With HSE06, we obtain for Cs2 H1 K1 O8 Te2 [C2/m, #12] a mass density of 3.877 g/cm^3, an average nearest-neighbor distance of 1.921 angstrom, a unit cell dimension a of 11.58 angstrom, a unit-cell parameter b of 6.461 angstrom, a lattice parameter c of 8.926 angstrom and a lattice parameter β (conventional cell) of 117.9 degrees.

Calculations on Al4 Co1 Nb4 Pt3 [Pm, #6] (-1.6% uniaxial strain along [010]) with r2SCAN yield a maximum distance from Pt to its first-shell neighbors of 2.544 angstrom and an average strain perpendicular to the loading direction of 0.705 %.

With RPA@r2SCAN, we obtain for H6 Li3 Rh1 [C2/m, #12] a formation enthalpy of -0.38 eV per atom.

With PBEsol+D3(BJ), we obtain for As1 F1 O1 [Cc, #9] (+2% biaxial strain in the (100) plane) a directional harmonic mean hole mass ⟨1/mh*⟩⁻¹ of 1.681 m₀.

Calculations on Al1 Ir1 Rh1 Zn1 [P4_2/mmc, #131] with mTASK (remark: doubtful) yield an average DOS within approximately ±0.4 eV of the Fermi level of 0.271 states/eV per atom.

Calculations on monoclinic Ba2BiTaO6 (+3% biaxial strain in the (010) plane) with CAM-B3LYP yield a theoretical minimum direct energy gap of 6.422 eV. Experiment gives Ba2BiTaO6 (R-3) a band gap of 3.2 eV (film, 40 nm, optical absorption).

With DD-r2SCANH+SOC, we obtain for ordered Cs0.5Rb0.5KPtTe2 [C2, #5] (-1% biaxial strain in the (010) plane) a theoretical bandgap energy of 1.94 eV.

With HSE06@PBE, we obtain for ordered CdSe0.2Te0.8 [I-4, #82] a theoretical bandgap energy of 1.38 eV. When CdSe0.2Te0.8 (alloy, F-43m) is measured, the band gap is 1.43 eV (photoluminescence).

Calculations on RbAs4N3O6 [P6/mmm] with HSE06+D3(BJ) yield a theoretical bandgap energy of 4.13 eV.

Calculations on As1 Ga4 N2 P1 [P3m1, #156] (P3m1 order with 30% unlike pairs) with PBEsol yield a volume of 16.0 Å³ per atom.

Calculations on Rh2MnSe6 [C2/m] with PET-OMat-S (machine-learned potential) yield a lowest q = 0 optical phonon frequency ν_opt (minus sign if imaginary) of 81.10 cm^-1.

With AK13, we obtain for As2 Ge1 O7 [P6_3/m, #176] an electron effective mass m* of 0.58 m₀.

With PBEsol, we obtain for CaMnWO6 [P312] a K0 of 114 GPa.

With PBEsol, we obtain for ordered Al0.75Ga0.25O [C2, #5] (+1% biaxial strain in the (001) plane) (remark: doubtful) an electron effective mass m* of 0.88 m₀.

Calculations on Mn1 Sn1 Te4 Tl2 [I-42m, #121] (+2% biaxial strain in the (001) plane) with GW (G0W0 from r2SCAN) yield a theoretical bandgap energy of 1.18 eV.

With r2SCAN, we obtain for BaSrHf2O6 [R3m] (on the lattice of BaSrTi2O6) a theoretical bandgap energy of 4.49 eV.

Calculations on Bi1 O7 Sb1 Te2 [C2/m, #12] with r2SCAN yield a volume of 16.7 Å³ per atom.

Calculations on Ba2Pt4CuGe3 [P-4m2] (on the lattice of Ba2Au4CuGe3) with PBEsol yield an average DOS within approximately ±0.2 eV of the Fermi level of 0.580 states/eV per atom.

Calculations on Al4 Ba1 S7 [C2/c, #15] with HSE12s yield a theoretical bandgap energy of 3.90 eV.

Calculations on C3H3BrN2O3 [P2_1/m, #11] with LDA yield an electron effective mass m* of 3.96 m₀.

With MS-PBEl, we obtain for BaSr2MgTe4 [P2/m] an electron effective mass m* of 0.20 m₀.

Calculations on Co1 Mo1 Ru3 Ti3 [P4mm, #99] (+2% biaxial strain in the (100) plane) with HSEsol yield an average DOS within approximately ±0.2 eV of the Fermi level of 0.282 states/eV per atom, an electron spin polarization in an energy window around EF of 12.18 % and a maximum local spin moment of 1.983 Bohr magnetons.

With revTPSS, we obtain for cubic perovskite CaTiO3 (remark: doubtful: it includes the strain energy of another functional's geometry) an energy relative to the Pnma phase of 60.47 meV atom⁻¹.

Calculations on Ge1 La1 Ru2 Si1 [I4mm, #107] (+2.25% biaxial strain in the (001) plane) with r2SCAN yield a volume of 18.8 Å³ per atom.

With HSE06, we obtain for Au2 Ni1 Sn1 [R3m, #160] a volume of 18.3 Å³ per atom.

Calculations on Bi1 In1 [P-6m2, #187] with AM05 yield an average DOS within approximately ±0.2 eV of the Fermi level of 0.543 states/eV per atom and a mean carrier speed at the Fermi energy of 9.785 10⁵ m/s.

With r2SCAN, we obtain for Co1 Ga8 Ni3 Sr4 [Cm, #8] a theoretical bandgap energy of 0.00 eV.

With r2SCAN+D3(BJ), we obtain for C2 F2 O4 Xe1 [C2/m, #12] a volume of 16.7 Å³ per atom.

Calculations on Ir1 Mo2 Pt5 [Amm2, #38] (+1% biaxial strain in the (001) plane) with PET-OMat-S (machine-learned potential) yield a volume of 15.5 Å³ per atom.

With HSE06, we obtain for O2 V1 [Cmcm, #63] (+0.75% biaxial strain in the (001) plane) a net magnetization of 0.33 Bohr magnetons per atom.

With HSE06, we obtain for Ga2 La1 Si2 [P-3m1, #164] an average DOS within approximately ±0.2 eV of the Fermi level of 0.307 states/eV per atom.

With PBEsol, we obtain for Cu1 Pt1 Sc1 Sn1 [F-43m, #216] (on the lattice of ScPtCuGa) a theoretical bandgap energy of 0.00 eV.